Calculated properties

DFT-r2SCAN gives rhombohedral NbKO$_{3}$ (+1.5% shear strain between [11-20] and [1-100]) an energy relative to the unstrained cell of 0.672 meV/atom and a shear stress of 1.090 GPa.
DFT-r2SCAN gives Mo3Ru3AgAl (space group Pmm2) a density of states within about 0.2 eV of the Fermi level of 0.906 states/eV per atom, a shear modulus (Hill average) of 65.08 GPa, a Young's modulus (Hill average) of 178.5 GPa, a Poisson's ratio (Hill average) of 0.371, a longitudinal speed of sound in a polycrystal of 5.599 km/s and a transverse speed of sound in a polycrystal of 2.536 km/s.
r²SCAN-L predicts that cubic TiS2 (space group Fd-3m) (-2% biaxial strain in the (110) plane) has a volume of 18.9 Å³/atom. In experiments on unstrained TiS2 (C2/m), the volume is 39.12 Å³/atom (diffraction).
DFT-PBEsol gives ScInAl2N4 (space group Cmmm) (at 3 GPa) a volume of 10.2 Å³/atom.